{"formula": "Pt8Te", "sg": "I4/mmm", "case": "(211) surface", "xc": "r2SCAN+rVV10", "specific surface energy [J/m2]": 1.6}
{"formula": "Na3SbTe3", "sg": "P213, no. 198", "xc": "r2SCAN+rVV10", "ρ [g/cc]": 4.40, "decomposition energy ΔEd (compound minus competing phases) [meV/atom]": 9, "cohesive energy [eV/atom]": 2.73}
{"formula": "Na2SnS3", "sg": "C2/m, no. 12", "xc": "HSE", "theoretical E_gap [eV]": 2.5}
{"formula": "Pb4AsP3", "sg": "P-3, no. 147", "case": "temperature: 600, bands: hse06, carriers: holes, doping: 19", "xc": "AMSET without the carriers' screening of phonons (r2SCAN's bands fitted to HSE06's, with spin-orbit coupling)", "Fröhlich scattering rate for holes in the pristine material at 600 K [per ps]": 32.8, "Seebeck coefficient calculated with AMSET at 600 K and a hole concentration of 10¹⁹ cm⁻³ [uV/K]": 465}
{"formula": "Ba5Hf4S13", "sg": "I4/mmm, no. 139", "xc": "HSEsol", "theoretical E_gap [eV]": 1.3}
{"formula": "BeAlB", "sg": "F-43m", "xc": "r²SCAN", "incompressibility [GPa]": 146}
{"formula": "Cs2SrSiS4", "sg": "P21/c, no. 14", "case": "temperature: 300", "xc": "Boltzmann equation in r2SCAN", "average κL (r2SCAN, 300 K) [W/(m·K)]": 0.46, "lattice thermal conductivity along the least conductive direction at 300 K (BTE, r2SCAN) [W/(m·K)]": 0.38, "max-to-min anisotropy ratio of the phonon thermal conductivity at 300 K from r²SCAN BTE calculations": 1.45, "r2SCAN BTE mode-averaged phonon linewidth normalized by frequency at 300 K [%]": 3.68, "relative coherence contribution to the lattice thermal conductivity at 300 K (BTE, r2SCAN) [%]": 28.81}
{"formula": "In4SeS3", "sg": "Cc, no. 9", "xc": "a fit to the RPA's screening (on r2SCAN's bands)", "screening parameter μ [Å⁻¹]": 1.21}
{"formula": "Sn2GeO6", "sg": "P42/mnm, no. 136", "case": "temperature: 300", "xc": "Boltzmann equation in the hybrid HSE06", "average κL at 300 K (HSE06, BTE) [W/(m·K)]": 29.14, "HSE06 Boltzmann-transport lattice thermal conductivity κl along the poorest-conducting direction at 300 K [W/(m·K)]": 27.22, "max/min LTC anisotropy at 300 K (DFT-HSE06 + BTE)": 1.21, "mean relative phonon linewidth at 300 K (BTE, HSE06) [%]": 0.92, "proportion of lattice thermal conductivity due to interband phonon tunnelling at 300 K (Boltzmann transport, HSE06) [%]": 1.56}
{"formula": "Ru3In2Sb5", "sg": "I-43m, no. 217", "xc": "r2SCAN+rVV10", "ΔEf [eV/atom]": -0.2}
{"formula": "La12TiV13O42", "sg": "P1, no. 1", "xc": "r²SCAN", "incompressibility [GPa]": 187}
{"formula": "α-HgI2", "sg": "P42/nmc", "xc": "HSE", "theoretical smallest direct gap [eV]": 2.05, "theoretical band gap in the presence of spin-orbit coupling [eV]": 1.71, "experiment": "band gap = 2.13 eV, band gap = 2.15 eV (298 K, direct)"}